Calculated properties

compound & space group & theory & remark & net magnetic moment μ [μB per atom] & expt. \\
\hline
L12 FePt3 & Pm-3m & DFT (LDA) & not the ground state & 1.04 & Fe0.25Pt0.75 (alloy, Fm-3m): saturation moment per atom 0.94 μB (4.2 K, magnetization) \\